According to GGA-PBEsol, orthorhombic AgAl3 in Cmmm (uniaxially strained by +1.6% along [010]) has a density of states N(E) averaged over approximately E_F ± 0.2 eV of 0.346 states/eV per atom. According to GLLB-SC, a sheet of gallium selenide (at the lattice parameters of GaTe) has a reciprocal of the direction-averaged inverse hole effective mass of 3.125 m0. According to GGA-PBEsol, tetragonal ThAsSe in P4/nmm (remark: without LO-TO splitting) has a highest-frequency Γ mode without LO–TO splitting of 197 cm-1. According to GGA-PBEsol, rhombohedral In3GaAl4O12 in R3 has a reciprocal of the direction-averaged inverse hole effective mass of 2.618 m0. According to GGA-PBEsol, rock-salt SnS in Fm-3m (+2% biaxial strain in the (001) plane) has a lowest zone-centre optic mode frequency (negative when imaginary) of -38.46 cm-1. According to r²SCAN, cubic ScAl3N4 in Pm-3m has a reciprocal of the direction-averaged inverse hole effective mass of 0.438 m0. According to PBE+D3(BJ), Al8Te3Se3S2 in P3m1 (on the lattice of Ga8Te3Se3S2) has a mean NN distance of 2.499 Å and an average distance from the Al site to its 4 nearest neighbors of 2.522 Å. Experiment gives HfO2 (phase not stated) a density of 10.2 g/cm³. According to GGA-PBE, rutile hafnia in P42/mnm has a volumetric mass density of 9.122 g/cm³, a mean NN distance of 2.100 Å, a cell length a of 4.870 Å, a lattice parameter c of 3.232 Å and an average distance from the Hf site to its 6 nearest neighbors of 2.101 Å. According to rigid-ion Morse (force field), SnSi3O8 in C2 (remark: without LO-TO splitting) has a highest-frequency Γ mode without LO–TO splitting of 1057 cm-1. According to PBE+D3(BJ), hexagonal WNbS3Te in P-6m2 (uniaxially strained by -0.8% along [11-20]) has an average volume per atom of 19.2 Å³ per atom. According to GGA-PBEsol, HfMo in Cmmm has a density of states N(E) averaged over approximately E_F ± 0.2 eV of 1.079 states/eV per atom and an average Fermi velocity of 5.257 10⁵ m/s. According to GGA-PBEsol, monoclinic Fe5Pt3Ni4 in Pm has a formation energy of -0.12 eV atom⁻¹. Experimentally, CdTe (F-43m) has a volume of 34.01 Å³/atom (diffraction). According to GGA-PBEsol, cinnabar-type cadmium telluride has an average volume per atom of 30.4 Å³ per atom. According to WC, CuCd2GaS4 in Cm has a formation energy of -0.56 eV atom⁻¹. At the GGA-PBEsol level, Ba2Zn3As2O2 in I4/mmm (-3% biaxial strain in the (100) plane) shows an average in-plane normal stress (+ tensile, − compressive) of -3.869 GPa. According to GGA-PBEsol, monoclinic In5AlSb4As2 in Cm has a bulk modulus B of 48 GPa.